| Compound | Symmetry | Case | lab value | Theory | Bulk modulus [GPa] |
|---|---|---|---|---|---|
| Zn10SSe8Te | Cm | - | - | Stillinger-Weber (force field) | 71 |
| Sn2GeSiO8 | Cmm2 | - | - | PBEsol | 217 |
| Mn2TiSnO6 | R3 | - | - | rigid-ion Morse (force field) | 173 |
| wurtzite InN | P63mc | - | bulk modulus 139 GPa (wurtzite, from measured elastic constants) | CHGNet 0.3.0 (machine-learned potential) | 94 |
| Li2AgSn | Fm-3m | - | - | PET-MAD-S 1.6 (machine-learned potential) | 39 |
| SrCdSnH2 | P3m1 | - | - | vdW-DF-cx | 45 |
| RuMoN2 | R-3m | - | - | PET-MAD-S 1.6 (machine-learned potential) | 283 |
| Rb2BaZnF6 | P4/mmm | - | - | PET-MAD-S 1.6+D3(BJ) (machine-learned potential) | 43 |
| L12 TiPd3 | - | - | - | MACE-MPA-0 (machine-learned potential) | 194 |
| Cs2AgYI6 | P4/mmm | - | - | PET-OMAD-S (machine-learned potential) | 15 |
| YInN2 | P4/mmm | - | - | PBE | 151 |
| cubic perovskite potassium lead tribromide | Pm-3m | - | - | r2SCAN | 22 |
| CaBe2As2 | P-3m1 | - | - | MACE-MPA-0 (machine-learned potential) | 74 |
| NaAgBr2 | P4/mmm | - | - | BLYP | 26 |
| In3As2Sb | P3m1 | - | - | PET-OMat-S (machine-learned potential) | 42 |
| In3Al2As5 | Imm2 | - | - | PBEsol | 62 |
| Pt2GePb | Pmn21 | - | - | PET-OMat-S (machine-learned potential) | 106 |
| In2GaAlN4 | P3m1 | - | - | PBE | 145 |
| Cu2InScO4 | P-3m1 | - | - | MACE-MPA-0 (machine-learned potential) | 123 |
| TaWMoRu | F-43m | - | - | MACE-MPA-0 (machine-learned potential) | 294 |
| boron nitride (BN) | P-6m2 | starting from the P-6m2 structure | BN (4-coordinate): bulk modulus 369 GPa | rev-vdW-DF2 | 140 |
| Sr2CrCoO6 | P4/mmm | - | - | PET-OMat-S (machine-learned potential) | 127 |
| NiPd | P-3m1 | - | - | EAM (force field) | 149 |
| TiNbMo2 | C2/m | - | - | LDA | 222 |
| ScTlSeTe | R3m | - | - | MACE-MPA-0 (machine-learned potential) | 34 |
| rock-salt indium arsenide | Fm-3m | - | bulk modulus 40.6 GPa (rock-salt, high-pressure phase, extrapolated to zero pressure, EDXD) | r2SCAN | 72 |
| ScInCS | P3m1 | - | - | PBE+D3(BJ) | 62 |
| Zn2HgSeTe2 | I-4m2 | - | - | PET-OMAD-S (machine-learned potential) | 50 |
| InGaSn2O6 | R3 | - | - | SevenNet-0 (machine-learned potential) | 140 |
| LuB6 | Pm-3m | - | - | r2SCAN+rVV10 | 182 |
| AlB2-type magnesium diboride | P6/mmm | - | bulk modulus 142.5 GPa (ceramic, resonant ultrasound spectroscopy) | PET-OMAD-S (machine-learned potential) | 153 |
| RuIrSi4 | R-3m | - | - | PET-OMat-S (machine-learned potential) | 174 |